Task: estimate the DFT-HSE06 result for BiCuP$_{2}$Se$_{6}$ [No. 163].
Answer: calculated E$_{g}$^dir 1.79 eV
Experiment gives it a band gap of 1.2 eV (powder, 295 K, diffuse reflectance).

Q: What does DFT-HSE06 give for calcite-type aluminum orthoborate?
A: The calculated VBM–CBM gap is 7.96 eV.

Task: estimate the DFT-r2SCAN result for triphosphorus pentanitride [No. 55].
Answer: shear modulus of elasticity 184 GPa and Young's modulus 442 GPa

Q: What does r²SCAN+rVV10 give for thallium monotelluride [No. 160]?
A: The mass density is 7.42 g/cm^3, the E$_{hull}$ (compound itself excluded from the hull) is 161 meV atom⁻¹, the cohesive energy per atom is 2.54 eV per atom and the density of states at the Fermi level is 0.08 per eV per atom.
In the lab, TlTe (tetragonal, I4/mcm) shows a density of 8.42 g/cm³.